Formula & Space group & Case & Theory & Remark & Result & measured \\
\hline
Ba₃SrNb₂O₉ & P6₃/mmc & -0.75% uniaxial strain along [1-100] & PET-OMat-S (machine-learned potential) & - & volume 17.2 Å³/atom & unstrained Ba3SrNb2O9 (P63/mmc): volume = 16.33 Å³/atom (diffraction) \\
δ-AuSn & P63/mmc & -4.5% biaxial strain in the (11-20) plane & WC & doubtful & mean Fermi velocity 9.927 10⁵ m/s & - \\
SrCa₆Sn & P4/mmm & - & PBEsol & doubtful: the k-mesh, or the interpolation on it, may be too coarse & density of states within about 0.2 eV of the Fermi level 0.858 states/eV per atom & - \\
C49 zirconium disilicide & - & -0.5% biaxial strain in the (001) plane & SevenNet-l3i5 (machine-learned potential) & - & volume 16.8 Å³/atom & unstrained ZrSi2 (Cmcm): volume = 16.71 Å³/atom (diffraction) \\